First-principles data

When the neutral Se vacancy (Vac(Se)) (site 5 of 5) in a sheet of VPt2SSe5 (27-atom cell, chemical potentials of the pure elements) is calculated with PET-OMat-S (machine-learned potential), the E_form is 0.95 eV.

We ran hybrid DFT (HSE06) on Rb3KThSe4 in P1 and found that its crystal density is 3.896 g/cm^3, its mean NN distance is 3.088 Å, its lattice parameter a is 8.371 Å, its b is 9.131 Å, its unit-cell edge length c is 10.25 Å and its mean K–neighbor distance (4 nearest neighbors) is 3.283 Å.

We ran DFT (LDA) on Zr3GeO8 in P-43m (remark: doubtful: it includes the strain energy of another functional's geometry) and found that its E_f is -3.56 eV per atom.

We ran DFT (r2SCAN) on a (110)-oriented TaNb2Al surface in P4/mmm, No. 123 (t_film = 9.5 Å) and found that its electronic density of states near the Fermi level (within about 0.2 eV) is 0.863 states/eV per atom.

We ran DFT-PBEsol on a neutral Rb vacancy in RbK3Au2P2 in Pm (32-atom cell, from the pure elements) and found that its E_form is 1.13 eV.

When Zn substituting for Cd (site 2 of 4) in MgCd4S2Se3 in Cm (1 in 12) is calculated with hybrid DFT (HSE06), the calculated widest DOS gap near the Fermi level EF is 1.800 eV and the calculated energy gap between occupied and unoccupied states is 1.800 eV.

When Sb4SeTe5 in Imm2 is calculated with DFT (r2SCAN), the electronic density of states near the Fermi level (within about 0.2 eV) is 0.639 states/eV per atom.

We ran DFT (r2SCAN) on a (100)-oriented Cu8P surface in I4/mmm, No. 139 (t_film = 11.3 Å) and found that its electronic density of states near the Fermi level (within about 0.2 eV) is 0.319 states/eV per atom.

We ran SevenNet-l3i5 (machine-learned potential) on Ir2Cu2S5O in P1, No. 1 and found that its bulk modulus is 76 GPa.

When Mg replacing Al (MgAl) in Pt3Al in P4/mbm, No. 127 (site fraction 1/8) is calculated with PET-MAD-S 1.6 (machine-learned potential), the substitution energy is 0.65 eV.

We ran r2SCAN+rVV10 on a sheet of AlGeTe3 in Cmc21, No. 36 (2L) and found that its work function Φ is 5.25 eV.

We ran DFT (r2SCAN) on the neutral Ge vacancy (VGe) (site 4 of 11) in SnGe11 in Pm, No. 6 (24 atoms per supercell) and found that its displacement d_max of the most displaced host atom is 2.363 Å.

When the neutral Cl vacancy (VCl) in RbCdInCl6 in P312, No. 149 (27-atom cell, chemical potentials of the pure elements) is calculated with MACE-MPA-0 (machine-learned potential), the E_form is 2.40 eV.

We ran optB86b-vdW on P replacing O (PO) (site 2 of 3) in SrTa4O11 in P6322, No. 182 (site fraction 1/22) (remark: doubtful: it includes the strain energy of another functional's geometry) and found that its substitution energy is 6.85 eV.

When the neutral Mg vacancy (VMg) in RbMgBi in P4/nmm, No. 129 (24 atoms per supercell) is calculated with TASK (remark: doubtful: the moment doesn't fit the electron count, so bands are partly filled on this k-mesh), the total spin moment ms of the cell is 1.107 μB and the largest single-site spin moment (m_max) is 0.147 μB.

When the (001) surface of TiCoAl in Cmcm (10.0 Å film) is calculated with DFT (LDA), the electronic density of states near the Fermi level (within about 0.2 eV) is 0.930 states/eV per atom.

We ran PBEsol+D3 on Ge replacing Si (GeSi) (site 2 of 3) in beta′-Mg9Si5 (site fraction 1/10) (remark: doubtful: it includes the strain energy of another functional's geometry) and found that its substitution energy is -0.31 eV.

When Sn replacing Al (SnAl) (site 3 of 3) in NbRu6Al5 in C2/m, No. 12 (site fraction 1/10) is calculated with MS-PBEl, the electronic density of states near the Fermi level (within about 0.4 eV) is 0.581 states/eV per atom.

When BaGa2Ge2 in P-3m1 is calculated with DFT-PBEsol, the electronic density of states near the Fermi level (within about 0.2 eV) is 0.245 states/eV per atom.

When lanthanum monosilicide in Cmcm, No. 63 is calculated with DFT (r2SCAN), the Debye temperature from elastic constants is 326.1 K. Experiment gives LaSi (Pnma) a Debye temperature of 317 K (ceramic, calorimetric, heat capacity).

When a (111) film of Cs2MnBr6 (about 12 Å thick (on the ordered crystal's own axes), with Tl for the outermost Cs) is calculated with hybrid DFT (HSE06), the CBM depth below vacuum is 5.97 eV.

We ran DFT (LDA) on a (110)-oriented AgSn surface in I4/m, No. 87 (t_film = 15.0 Å) and found that its electronic density of states near the Fermi level (within about 0.2 eV) is 0.387 states/eV per atom.

When a (11-20)-oriented PtPdNi2 surface in R-3m, No. 166 (t_film = 6.7 Å) is calculated with hybrid DFT (HSE06), the magnetic moment is 0.74 μ_B/atom.

We ran DFT (r2SCAN) on the (10-10) surface of GaF3 in R-3c (4.3 Å film) (remark: doubtful: the cells may differ in a second way, such as a distortion that only some of them made, so their differences needn't come from the stated change) and found that its ionization potential is 10.49 eV.

When the neutral Pb vacancy (VPb) (site 1 of 6) in ordered PbS0.5Se0.5 in Pm, No. 6 (24-atom cell, chemical potentials of the pure elements) is calculated with DFT (r2SCAN) (remark: doubtful), the E_form is 2.53 eV.

When a (110)-oriented InGa4Al surface in C2/m, No. 12 (t_film = 11.8 Å) is calculated with hybrid DFT (HSE06), the calculated bandgap is 0.00 eV.

When Br replacing Se (BrSe) (site 1 of 2) in Pd3NiSe6 in R3, No. 146 (site fraction 1/24) is calculated with r2SCAN+rVV10, the substitution energy is -0.08 eV.

We ran DFT-PBEsol on a (101)-oriented Sc3Cu2 surface in P4/mmm, No. 123 (t_film = 12.6 Å) and found that its electronic density of states near the Fermi level (within about 0.2 eV) is 1.105 states/eV per atom.

We ran r2SCAN+SOC on the neutral Be vacancy (VBe) in BeInAlSe4 in I-4, No. 82 (56-atom cell, chemical potentials of the pure elements) (remark: doubtful: it includes the strain energy of another functional's geometry) and found that its E_form is 3.34 eV.

We ran DFT (r2SCAN) on Ta replacing Mg (TaMg) in magnesium peroxide in Pa-3, No. 205 (site fraction 1/8) and found that its largest single-site spin moment (m_max) is 0.670 μB.

When Chevrel phase CaMo6S8 is calculated with vdW-DF3-opt2, the electronic density of states near the Fermi level (within about 0.4 eV) is 0.541 states/eV per atom.

When Li2Sn2Se3 in P-1, No. 2 is calculated with DFT-PBEsol, the calculated energy gap between occupied and unoccupied states is 0.000 eV.